Simulation summary

r2SCAN+rVV10 run on tetragonal BaMgSn in P4/nmm, #129 finished: volume = 33 Å³/atom
DFT (r2SCAN) run on orthorhombic Sr4CoTaO8 in Cmmm, #65 finished: formation energy = -2.9 eV/atom
the Bethe-Salpeter equation (on r2SCAN's bands) run on monoclinic SbOCl in P2_1/m, #11 finished: binding energy of the lowest singlet exciton by the Bethe-Salpeter equation = 0.377 eV, height of the first bright exciton above the lowest singlet = 0.000 meV, total oscillator strength of the first bright exciton = 1.98 per nm³, best-polarised oscillator strength of the first bright exciton = 6.0 per nm³
GW (G₀W₀@r2SCAN) run on orthorhombic AlTaO4 in Pbcn, #60 finished: theoretical band gap = 5.5 eV
r2SCAN+rVV10 run on orthorhombic BiSeI in Pnma, #62 (remark: without LO-TO splitting) finished: highest zone-center phonon frequency = 181 cm-1; vs lab value: BiSeI (Pnma): highest zone-centre phonon 181 cm⁻¹ (film, Raman)
hybrid DFT (HSE06) run on MnCl3 in C2/c finished: theoretical least direct gap = 0.60 eV
a thermal average over PBEsol's bands (fitted to HSE06's) run on LiCoS2 in P-3m1, carriers: holes finished: holes' conductivity mass on HSE06's bands = 0.359 mₑ
DFT (r2SCAN) run on SrAu2Al2 in P4/nmm finished: density = 8.38 g/cm³, energy above competing phases = 8 meV/atom, cohesive energy = 3.86 eV/atom, states at Fermi level = 0.45 per eV per atom
HSE06, of the electrons alone, at long wavelengths run on monoclinic Ba2LaTaO6 in C2/m, #12 finished: birefringence = 0.016, refractive index = 2.020
r2SCAN, for the best-conducting or the mean polarisation run on monoclinic NaBaCd4As4 in P2/m, #10, wavelength: 1550, thickness: 10 finished: energy of the lowest plasmon for the best-conducting or the mean polarisation = 10.58 eV
DFT (r2SCAN) run on orthorhombic Cu2CdO2 in C222, #21 finished: mean electron effective mass = 0.79 m_e
the Bethe-Salpeter equation (on r2SCAN's bands) run on cubic Rb2AgBiCl6 in Fm-3m, #225 finished: binding energy of the lowest singlet exciton by the Bethe-Salpeter equation = 0.638 eV, height of the first bright exciton above the lowest singlet = 117 meV, total oscillator strength of the first bright exciton = 4.44 per nm³, best-polarised oscillator strength of the first bright exciton = 4.4 per nm³, height of the lowest singlet exciton above the lowest triplet = 121.7 meV